Calculated properties

Calculations on magnesium sulfate (MgSO$_{4}$) (I-4) with HSE yield a volume of 18 Å³/atom. When MgSO4 (Pnma) is measured, the volume is 11.35 Å³/atom (diffraction).